At the vdW-DF3-opt1 level, C$_{11}$H$_{12}$FIN$_{4}$O$_{3}$ (P1, #1) (under an applied pressure of 0.5 GPa) shows a calculated smallest direct gap of 2.958 eV. According to GW (G0W0@r2SCAN), CaAsP$_{2}$ (P$\bar{1}$, #2) has a calculated smallest direct gap of 1.585 eV. According to revTPSS, strontium orthoplumbate (I4/mmm, #139) (in the unit cell of Sr$_{2}$SnO$_{4}$) has a calculated smallest direct gap of 2.234 eV. Experimentally, unstrained Sr2PbO4 (orthorhombic Pbam) has a band gap of 1.75 eV (powder, 300 K, UV-Vis diffuse reflectance). According to HSEsol+SOC, TlSe-type In$_{0.5}$Ga$_{0.5}$Se ((001) plane strained biaxially by +2.4%) (remark: doubtful: the gap is so narrow that the bands may be crossed or inverted) has a calculated smallest direct gap of 0.210 eV. At the MS-B86bl level, CdMg$_{2}$As$_{2}$O$_{8}$ (P$\bar{1}$, #2) shows a calculated smallest direct gap of 3.224 eV. At the HSE06 hybrid DFT level, Ga$_{3}$Al$_{5}$P$_{6}$Sb$_{2}$ (Cm, #8) shows a calculated smallest direct gap of 1.118 eV. According to SCAN, the rubidium potassium sodium antimonide RbKNaSb (P$\bar{3}$m1, #164) has a calculated smallest direct gap of 0.746 eV. According to rVV10, C$_{3}$H$_{20}$Cl$_{2}$N$_{2}$O$_{5}$Pt (P$\bar{1}$, #2) (under an applied pressure of 1.5 GPa) has a calculated smallest direct gap of 1.833 eV. According to HSE06+D3(BJ), Al2B4N3As3 (Amm2) has a calculated smallest direct gap of 1.438 eV and a hole mass (harmonic mean over directions) of 0.415 m_e. At the evGW0@PBEsol level, ordered TlBr$_{0.8}$I$_{0.2}$ (C2/m, #12) ((001) plane strained biaxially by +3%) shows a calculated smallest direct gap of 3.305 eV. At the evGW0@r2SCAN level, the indium gallium arsenide InGa$_{6}$As$_{7}$ (R3m, #160) ((0001) plane strained biaxially by -1.6%) shows a calculated smallest direct gap of 1.211 eV. According to HSE06+D3, the hafnium zirconium palladium sulfide HfZrPdS$_{6}$ (P1, #1) ((010) plane strained biaxially by -2%) has a calculated smallest direct gap of 1.463 eV, an energy relative to the unstrained cell of 9.668 meV/atom and a mean in-plane stress, positive in tension of -3.680 GPa. At the HSE06 hybrid DFT level, AgZnNbO4 (I-4) (+1.5% biaxial strain in the (001) plane, other dimensions held) shows a calculated smallest direct gap of 4.412 eV, an energy relative to the unstrained cell of 1.820 meV/atom and a mean in-plane stress, positive in tension of 1.474 GPa. According to GLLB-SC, monoclinic Ga2S3 (Cc) (+3.6% biaxial strain in the (001) plane) has a calculated smallest direct gap of 3.356 eV. Experiment gives unstrained Ga2S3 (Cc) a band gap of 2.8 eV. According to r2SCAN+rVV10, YLuTa2N4O2 (Fmm2) has a calculated smallest direct gap of 1.412 eV. According to r2SCAN meta-GGA, the magnesium tantalum nitride Mg$_{2}$TaN$_{3}$ (C2/m, #12) has a calculated smallest direct gap of 1.915 eV.